Simulation summary

Q: What does HSE give for Nb5Mo (Cmmm) (-2.4% uniaxial strain along [010]) (remark: doubtful: differences from other cells or methods may come from unequal k-meshes, smearings or other settings; without LO-TO splitting)?
A: The highest-frequency Γ mode without LO–TO splitting is 242 cm-1.

Q: What does SevenNet-l3i5 (machine-learned potential) give for Ni2SnZr2 (Cmmm, No. 65) (+0.75% biaxial strain in the (010) plane) (remark: without LO-TO splitting)?
A: The highest-frequency Γ mode without LO–TO splitting is 229 cm-1.

Q: What does HISS give for AlGa3Te4 (Pm-3m, No. 221)?
A: The DOS within ~0.4 eV of EF is 0.339 states/eV per atom.

Task: estimate the rVV10 result for VTaCSe2 (P3m1) (+0.75% biaxial strain in the (11-20) plane).
Answer: softest optical mode frequency at q = 0 (negative if unstable) 98.33 cm-1

Task: estimate the HISS result for Cd3S2Se (Imm2).
Answer: mean atomic volume 26.1 A^3/atom

Q: What does LDA give for alpha-Sn (Fd-3m) (+1% biaxial strain in the (110) plane, other dimensions held) (remark: without LO-TO splitting)?
A: The highest-frequency Γ mode without LO–TO splitting is 188 cm-1.
Experimentally, Sn (diamond cubic (alpha-Sn), Fd-3m) has a highest zone-centre phonon of 198 cm⁻¹ (film, 300 K, Raman spectroscopy).

Q: What does r2SCAN+rVV10 give for LuAl2N3 (Imm2)?
A: The mean atomic volume is 12.2 A^3/atom.

Task: estimate the SCAN+rVV10 result for PdPtScZn (I-4m2, No. 119).
Answer: DOS within ~0.2 eV of EF 0.302 states/eV per atom and Fermi-surface average of vF 6.912 10⁵ m/s

Task: estimate the GGA-PBEsol result for Fe5Zr (F-43m, No. 216).
Answer: bulk modulus B0 183 GPa

Task: estimate the SevenNet-0 (machine-learned potential) result for RhScZn4 (F-43m, No. 216) (+1.2% uniaxial strain along [001]).
Answer: mean atomic volume 15.4 A^3/atom

Q: What does SevenNet-0 (machine-learned potential) give for Zr4GaO2S (P-6m2)?
A: The formation energy is -1.56 eV per atom.

Q: What does rigid-ion Morse (force field) give for MgO3Si ilmenite (+0.75% uniaxial strain along [1-100])?
A: The strain energy is 0.308 meV per atom and the axial stress under uniaxial loading (tensile positive) is 1.296 GPa.

Q: What does HSEsol give for MnRhSiTi (F-43m, No. 216)?
A: The mean atomic volume is 12.2 A^3/atom.

Q: What does HSE03 give for RuNi2Cu (P-6m2) (remark: without LO-TO splitting)?
A: The highest-frequency Γ mode without LO–TO splitting is 270 cm-1.

Task: estimate the LDA result for Ga2Ir2La (I4/mmm, No. 139).
Answer: DOS within ~0.2 eV of EF 0.459 states/eV per atom

Q: What does optB88-vdW give for HfPtSe3Te (P3m1, No. 156) (+1.5% biaxial strain in the (0001) plane, other dimensions held) (remark: doubtful: the gap is so narrow that the bands may be crossed or inverted)?
A: The computed band-gap energy is 0.08 eV.

Q: What does HSE give for GaNbZn2 (P4/mmm, No. 123)?
A: The DOS within ~0.2 eV of EF is 0.182 states/eV per atom, the Fermi-surface average of vF is 8.592 10⁵ m/s, the G_VRH is 89.08 GPa, the VRH Young's modulus is 218.8 GPa, the C11 is 249.2 GPa and the C12 is 87.07 GPa.

Q: What does HSE give for Al2Ir (P-62m, No. 189)?
A: The computed band-gap energy is 0.00 eV.

Q: What does GGA-PBEsol give for AsCdNSi (I2_12_12_1, No. 24)?
A: The N–neighbour distance averaged over the 4 closest atoms is 2.157 angstrom.

Task: estimate the GGA-PBEsol result for CaNiRuSi2 (I-4m2, No. 119) (on the lattice of CaPdRuSi2).
Answer: softest optical mode frequency at q = 0 (negative if unstable) 172.3 cm-1

Q: What does HISS give for In2AlGaSe4 (I-42m) (remark: without LO-TO splitting)?
A: The highest-frequency Γ mode without LO–TO splitting is 411 cm-1.

Q: What does r²SCAN give for NbSi2 (Cmcm, No. 63) (-1.2% biaxial strain in the (001) plane)?
A: The maximum first-shell bond length around niobium is 2.925 angstrom and the ε⊥ (normal to the (001) plane) is 0.737 %.

Q: What does EAM (force field) give for AgNi4 (R-3m, No. 166)?
A: The C44 is 34.69 GPa, the Poisson's ratio (Hill) is 0.337, the polycrystalline longitudinal elastic wave velocity vl is 4.499 km/s, the transverse elastic wave velocity in the polycrystal is 2.232 km/s and the ΘD (elastic) is 322.0 K.

Task: estimate the HSE result for AgCaF6Y (P3, No. 143) (remark: doubtful).
Answer: directional harmonic mean hole mass ⟨1/mh*⟩⁻¹ 6.282 m_0

Q: What does GAM give for AuIrLa (P-6m2, No. 187) (remark: doubtful: it relaxed to a cell whose proportions differ from the given one's by over 8%)?
A: The C44 is 23.33 GPa, the free-carrier plasma energy averaged over all directions is 2.857 eV, the free-carrier plasma energy in the ab plane is 3.231 eV, the intraband plasma energy for polarisation parallel to the c axis is 1.900 eV, the mean ρ0 × λ over crystal directions is 20.49 10⁻¹⁶ Ω m² and the in-plane ρ0 × λ (⊥ c) is 16.09 10⁻¹⁶ Ω m².

Q: What does GGA-PBEsol give for Ni5Pd (R32, No. 155) (remark: without LO-TO splitting)?
A: The highest-frequency Γ mode without LO–TO splitting is 291 cm-1.

Task: estimate the PET-MAD-S 1.6 (machine-learned potential) result for BaNa4P2 (R-3m, No. 166).
Answer: mean atomic volume 25.2 A^3/atom

Task: estimate the GGA-PBEsol result for rock-salt SrO (Fm-3m).
Answer: unit-cell edge length a 5.134 angstrom, ρ 5.086 g cm⁻³, mean NN distance 2.567 angstrom, shortest Sr nearest-neighbour distance 2.567 angstrom and maximum first-shell bond length around strontium 2.567 angstrom
Experimentally, it has a = 5.16 Å (powder, X-ray diffraction) and a density of 4.9 g/cm³.

Task: estimate the GGA-PBEsol result for CuIn5S4Se4 (P-42m, No. 111) (remark: without LO-TO splitting).
Answer: highest-frequency Γ mode without LO–TO splitting 312 cm-1

Q: What does rev-vdW-DF2 give for La2ScZrP4 (P2/m) (remark: doubtful: it includes the strain energy of another functional's geometry)?
A: The formation energy is -1.54 eV per atom.

Task: estimate the r2SCAN+SOC result for In5Zn (Cmmm, No. 65).
Answer: DOS within ~0.2 eV of EF 0.439 states/eV per atom

Task: estimate the r²SCAN result for Li5PS (P4/mmm, No. 123) (-0.8% uniaxial strain along [001]).
Answer: mean atomic volume 14.1 A^3/atom